Crystal & Symmetry & experimental value & Functional & Result \\
\hline
Fe3Co7 & P4/mmm & - & r²SCAN, from the Fermi surface & ⟨ω$_p$⟩ 6.90 eV \\
spinel Al$_2$CdSe$_4$ & - & Al2CdSe4 (I-4): band gap = 3.08 eV (13 K, optical energy gap) & DFT-HSE06 & computed electronic band gap 2.39 eV \\